Computed values

GaLiO2 [Pna2_1] by MACE-MPA-0+D3(BJ) (machine-learned potential) -> mean atomic volume 11 Å3/atom [lab value: volume 10.75 Å³/atom (diffraction)]
GaAlIn2P3As [Amm2] by LDA -> mean atomic volume 23 Å3/atom
Ni6Co [C2/m] by PBEsol -> mean atomic volume 10 Å3/atom
AlInP2 [P-4m2] by PET-OMat-S (machine-learned potential) -> mean atomic volume 23 Å3/atom